Simulation summary

| Compound | Space group | Case | experimental value | Theory | Remark | Result |
|---|---|---|---|---|---|---|
| EuGe2-type CaSi2 | - | - | volume 22.25 Å³/atom (diffraction) | MACE-MPA-0 (machine-learned potential) | - | volume per atom 21 Å³ per atom |
| CrTe2 | - | nanosheet, -1.6% uniaxial strain along the shortest lattice vector | - | r²SCAN | - | work function φ 5.4 eV |
| LiCdAsO4 | I-4 | - | - | PET-OMat-S (machine-learned potential) | - | elastic constant C44 23.40 GPa |
| tetragonal CuO | P42/mmc, No. 131 | pressure: 8 GPa | - | GGA-PBE | - | volume change -4.881 % |
| tetragonal Be3MgO4 | I-42m, No. 121 | - | - | MACE-MPA-0 (machine-learned potential) | - | volume per atom 8 Å³ per atom |
| trigonal In2AlAs3 | P3m1, No. 156 | - | - | HSE | - | calculated lowest direct bandgap 0.766 eV |
| orthorhombic GeIn2S2Te2 | Imm2, No. 44 | - | - | MACE-MPA-0 (machine-learned potential) | - | formation energy -0.2 eV/atom |
| CdS | P63mc | - | CdS (wurtzite, zincblende): density 4.82 g/cm³ (300 K) | GGA-PBEsol | - | cell parameter a 4.129 Å; unit-cell parameter c 26.94 Å; ρ_calc 4.825 g/cm3; average distance from each atom to its closest neighbor 2.527 Å |
| β-Ti | - | - | - | revPBE | - | DOS near EF (about ±0.2 eV) 2.455 states/eV per atom; Fermi-surface average of vF 2.783 10⁵ m/s; largest on-site spin moment 0.000 μB |
| cubic TiAs | F-43m, No. 216 | - | - | DFT-LDA | doubtful: it includes the strain energy of another functional's geometry | relative total energy (P63/mmc phase taken as zero) 784.7 meV per atom |
| rhombohedral In2AlGaO6 | R3, No. 146 | - | - | DFT-LDA | - | hole eff. mass (directional harmonic avg.) 1.732 m_e |
| hexagonal LaCdGa | P-6m2, No. 187 | - | - | GGA-PBE | - | volume per atom 26 Å³ per atom |
| GeTe | - | sheet | - | GGA-PBE | - | conduction band minimum below the vacuum level 3.4 eV |
| Al | Fm-3m | - | volume 16.41 Å³/atom (diffraction) | GGA-PBE | - | volume per atom 16 Å³ per atom |
| hexagonal HgS | P63mc, No. 186 | +2.25% equibiaxial strain in (0001), other strain components zero | - | WC | - | energy relative to the unstrained structure 10.59 meV per atom; average in-plane stress (tensile positive) 2.763 GPa |
| tetragonal Mn2CoFe | P4/mmm, No. 123 | - | - | r²SCAN | doubtful | DOS near EF (about ±0.2 eV) 0.428 states/eV per atom; Fermi-surface average of vF 3.235 10⁵ m/s; spin polarization ratio near the Fermi energy 69.76 %; largest on-site spin moment 3.296 μB |
| monoclinic Al6Se5S | Cm, No. 8 | - | - | PBE+D3(BJ) | doubtful | effective mass of electrons 0.43 m_e |
| tetragonal Ga2Al2PSb3 | P-4m2, No. 115 | at the lattice parameters of Ga2Al2AsSb3 | - | GGA-PBEsol | - | lowest zone-centre optic mode frequency (negative when imaginary) 53.63 cm⁻¹ |
| tetragonal La2Ag4TlCd | P4/mmm, No. 123 | shear strain of +5.4% between the [001] and [110] directions | - | vdW-DF-cx | - | DOS near EF (about ±0.2 eV) 0.662 states/eV per atom |
| NaBiNb2O6 | P4mm | - | - | GGA-PBE | - | volume per atom 13 Å³ per atom |
| hexagonal BaSi2 | P6/mmm, No. 191 | pressure: 0.5 GPa | - | GGA-PBEsol | - | volume change -0.828 % |
| In2GaTe3 | - | nanosheet | - | GGA-PBEsol | - | ionization energy 5.4 eV |
| trigonal KEuPt2As2 | P-3m1, No. 164 | - | - | GGA-PBEsol | doubtful | DOS near EF (about ±0.2 eV) 1.183 states/eV per atom; spin polarization ratio near the Fermi energy 30.59 % |
| hexagonal WN | P63mc, No. 186 | -3.6% equibiaxial strain in (0001), other strain components zero | - | GGA-PBE | - | calculated bandgap energy 0.0 eV |
| AgAl | P-6m2 | -0.8% biaxial strain in the (0001) plane | unstrained AgAl (R-3m): volume 17.18 Å³/atom (diffraction) | SCAN | - | volume per atom 16 Å³ per atom |
| KIrIn | F-43m | - | - | SevenNet-0 (machine-learned potential) | - | B0 42 GPa |
| orthorhombic MgZr2O5 | Cmcm, No. 63 | - | - | SevenNet-l3i5 (machine-learned potential) | - | B0 140 GPa |
| EuAu2Sn | Fm-3m | +2.4% biaxial strain in the (110) plane | - | GGA-PBEsol | - | Fermi-surface average of vF 3.143 10⁵ m/s; largest on-site spin moment 6.613 μB; energy relative to the unstrained structure 6.616 meV per atom; average in-plane stress (tensile positive) 1.904 GPa |
| monoclinic Sb4SeTe5 | C2/m, No. 12 | -1.5% [100] uniaxial strain | - | PET-OMAD-S (machine-learned potential) | - | volume per atom 30 Å³ per atom |
| trigonal InAlN2 | P3m1, No. 156 | biaxial ε∥ = -2%, (10-10) plane | - | GGA-PBEsol | - | volume per atom 13 Å³ per atom |
| β-Si3N4 | P63/m, No. 176 | +2% equibiaxial strain in (0001), other strain components zero | Si3N4 (amorphous): electron mass 0.5 m_e (film, approximate value) | GGA-PBE | doubtful | effective mass of electrons 0.73 m_e |
| AuCu3-type ScGa3 | - | - | - | r²SCAN | - | B0 81 GPa |